Formula; Space group; Case; Functional; Remark; Result; expt.
Br4 Cs1 In1 Rb2; P2/m; uniaxial strain ∥ [010]: +3.6%, transverse dimensions constant; DFT-PBEsol; without LO-TO splitting; highest Γ-point phonon frequency 100 cm⁻¹; -
LaAu4ZnIn; I-4m2; -; DFT (r2SCAN); -; volume per atom 20 A^3/atom; -
Al2 Ru5 Ta2 Ti1; P4/mmm; -; DFT-PBEsol; -; volume per atom 14 A^3/atom; -
Ta2 V1; P4/nmm; fixed Ta₂Mo cell; DFT-PBEsol; -; density of states within about 0.2 eV of the Fermi energy 1.521 states/eV per atom; -
yttrium disilicate (Y₂Si₂O₇); C2/m; fixed Sc₂Si₂O₇ cell; hybrid DFT (HSE06); -; calculated minimum vertical band gap 7.031 eV; -
Mg4ZnCdS6; C2/m; at 10 GPa; DD-RSH-CAM; -; calculated electronic band gap 3.3 eV; -
LaNiRuSn2; I-4m2; -; DFT (r2SCAN); -; ρλ along the c-axis 11.90 10⁻¹⁶ Ω m²; -
Hg1 Na2 S4 Si1; I4̄2m; -; hybrid DFT (HSE06); -; calculated electronic band gap 2.3 eV; -
Au1 Cs1 Pb1 Te2; Cmme; -; DFT (r2SCAN); -; effective mass of electrons 0.46 m0; -
magnesium aluminate spinel; Fd3̄m; ε_[111] = +1.2%, uniaxial; DFT-PBEsol; -; ε(0) 8; unstrained MgAl2O4 (spinel, Fd-3m): static permittivity 8.4 (single crystal, 298 K, at 1 MHz)
B1 magnesium telluride; -; biaxially strained by +0.5% in the (001) plane; PET-OMat-S (machine-learned potential); -; volume per atom 27 A^3/atom; unstrained MgTe (P63mc): volume 32.42 Å³/atom (diffraction)
As2 Ca2 Cd1; Cmc2₁; -; SevenNet-0 (machine-learned potential); -; E_f -0.9 eV per atom; -
ruthenium sesquisilicide (Ru₂Si₃); I4/mmm; fixed Ru₂Al₃ cell; PBEsol+SOC; -; density of states within about 0.2 eV of the Fermi energy 0.871 states/eV per atom; -
S4 V1 Zr1; P2/m; -; r2SCAN+D3(BJ); -; "density of states within about 0.2 eV of the Fermi energy 0.361 states/eV per atom; spin polarization near the Fermi level 92.51 %; G_Hill 25.80 GPa; polycrystalline Young's modulus (Hill) 63.28 GPa; max. atomic spin moment m_s 1.185 μB; Poisson's ratio (Hill) 0.226"; -
ZnCdH2O2F2; Pm; -; r2SCAN+D3(BJ)-ATM; -; volume per atom 10 A^3/atom; -
Hf2 N1 Zn1; R3̄m; -; r2SCAN+D3(BJ)-ATM; -; "density of states within about 0.2 eV of the Fermi energy 0.343 states/eV per atom; mean carrier speed at the Fermi energy 5.089 10⁵ m/s"; -
Ba2 Ca1 Se6 Ta1; C2/m; -; DFT-PBEsol; -; bulk modulus 47 GPa; -
YRh2Ga3; P6/mmm; -; PET-MAD-S 1.6 (machine-learned potential); -; "elastic modulus C44 70.55 GPa; Poisson's ratio (Hill) 0.286; polycrystalline P-wave velocity 4.977 km/s; transverse wave speed c_T in a polycrystalline solid 2.723 km/s; Debye characteristic temperature from elastic data 353.3 K"; -
Ga1 Ta1 V2; P4/mmm; -; hybrid DFT (HSE06); -; "density of states within about 0.2 eV of the Fermi energy 0.532 states/eV per atom; mean carrier speed at the Fermi energy 2.524 10⁵ m/s; G_Hill 80.64 GPa; polycrystalline Young's modulus (Hill) 211.7 GPa; elastic modulus C11 284.2 GPa; elastic modulus C12 174.6 GPa"; -
SrAlInSnO6; R3; -; DFT-PBEsol; -; ε(0) 10; -
Au1 Ir2 Y3; P4/mmm; -; DFT (r2SCAN); -; resistivity ρ at 300 K 13 micro-ohm cm; -
C2 Hf4 In1 Zn1; P6̄m2; -; DFT-PBEsol; -; lowest zone-centre optic mode frequency (negative when imaginary) 41.27 cm⁻¹; -
KAgMgSeS; P-1; -; SOGGA; -; E_f -0.9 eV per atom; -
La2 O2 Sr2 Te3; C2/m; -; MS0; -; volume per atom 30 A^3/atom; -
Al2 Cd3 Te6; R3; fixed Zn₃Al₂Te₆ cell; DFT (r2SCAN); -; "lowest zone-centre optic mode frequency (negative when imaginary) 30.61 cm⁻¹; mean high-frequency relative permittivity 7.447; long-wavelength refractive index n_∞ averaged over polarisation directions 2.729; n_e − n_o 0.127"; -
antiperovskite Co₃CuN; -; -; hybrid DFT (HSE06); -; net magnetic moment μ 1.1 μB/atom; -
Ag2CdO4; I41/a; -; PBE0; -; calculated minimum vertical band gap 2.840 eV; -
Zr2N2O; I4/mmm; -; PET-MAD-S 1.6 (machine-learned potential); -; bulk modulus 143 GPa; -
La2 N1 Sc1 Sn1; P4/mmm; -; DFT-PBEsol; -; "G_Hill 43.20 GPa; polycrystalline Young's modulus (Hill) 110.8 GPa; elastic modulus C11 154.2 GPa; elastic modulus C12 26.31 GPa; elastic modulus C13 61.75 GPa; elastic modulus C33 161.7 GPa"; -
As1 In4 N1 P2; R3m; at 2 GPa; DFT (r2SCAN); -; volume per atom 23 A^3/atom; -
MgS; P63mc; -; evGW@r2SCAN; -; calculated electronic band gap 5.8 eV; -
Al1 In1 O6 W1; P312; biaxially strained by -1% in the (101̄0) plane; DFT (r2SCAN); -; "E_strained − E_unstrained 2.874 meV per atom; mean in-plane stress (negative in compression) -4.422 GPa"; -